* HgV2O6 [C2/m]: r2SCAN meta-GGA atomic volume 13.3 Å^3/atom [experimental value: HgV2O6 (Pbca): volume 11.81 Å³/atom (diffraction)]
* Cs4BaMnSe4 [I-4]: DFT (PBE) atomic volume 41.4 Å^3/atom
* ideal β-cristobalite BeF2: r2SCAN+rVV10 atomic volume 15.0 Å^3/atom [experimental value: BeF2 (P6222): volume 12.43 Å³/atom (diffraction)]
* Y3CuAl3Ge2 [P-62m]: r2SCAN meta-GGA atomic volume 19.6 Å^3/atom
* Mn4FeCo2Al [P4/nmm]: r2SCAN meta-GGA atomic volume 12.8 Å^3/atom
* Mg2WMoO8 [C2], no spin: r2SCAN meta-GGA atomic volume 12.1 Å^3/atom
* MoTeS [Pmma]: r2SCAN+D4 atomic volume 22.2 Å^3/atom
* Sr2NiPoO6 [Fm-3m]: r2SCAN+U atomic volume 13.2 Å^3/atom